{"compound": "(010) uranium diarsenide surface", "space_group": "Pnma", "system": "3.8 Å film", "method": "DFT (PBEsol)", "largest spin moment on one atom [μB]": 0.000}
{"compound": "Ba2CuSi2O7", "space_group": "C2/c", "method": "DFT (r2SCAN)", "largest spin moment on one atom [μB]": 0.689}
{"compound": "perovskite scandium chromite", "method": "DFT (PBEsol)", "remark": "not the ground state", "largest spin moment on one atom [μB]": 2.430, "expt.": "ordered moment = 2.7 μB (for Cr, 1.5 K, neutron powder diffraction)"}
{"compound": "PdNiF6", "space_group": "R-3", "method": "r2SCAN+rVV10", "largest spin moment on one atom [μB]": 1.702}
{"compound": "palmierite-type barium orthovanadate", "system": "Zr_Ba (6-fold site), 16.7% Zr", "method": "r2SCAN+D3(BJ)-ATM", "remark": "doubtful: the cells may differ in a second way, such as a distortion that only some of them made, so their differences needn't come from the stated change", "largest spin moment on one atom [μB]": 1.495}
{"compound": "nickel selenate", "space_group": "Cmcm", "method": "SCAN", "largest spin moment on one atom [μB]": 1.710}
{"compound": "CoAu2In2", "space_group": "P3m1", "method": "DFT (PBEsol)", "largest spin moment on one atom [μB]": 1.064}
{"compound": "CoC4N2H4Cl2", "system": "ultrathin sheet", "method": "PBEsol+SOC", "largest spin moment on one atom [μB]": 2.504, "largest orbital moment on one atom, in size [μB]": 0.345}
{"compound": "RbTiSe2", "system": "(001) film, about 8 Å thick (on the ordered crystal's own axes), with S for the outermost Se", "method": "SCAN+rVV10", "largest spin moment on one atom [μB]": 0.856}
{"compound": "TiV2NbO8", "space_group": "Pm", "method": "hybrid DFT (HSE06)", "largest spin moment on one atom [μB]": 1.260}
{"compound": "MnO2", "system": "(001) film, about 10 Å thick, with Se for the outermost O", "method": "HSEsol", "largest spin moment on one atom [μB]": 3.236}
{"compound": "Zn-kapellasite (H6Cu3ZnO6Cl2)", "method": "DFT (r2SCAN)", "largest spin moment on one atom [μB]": 0.702}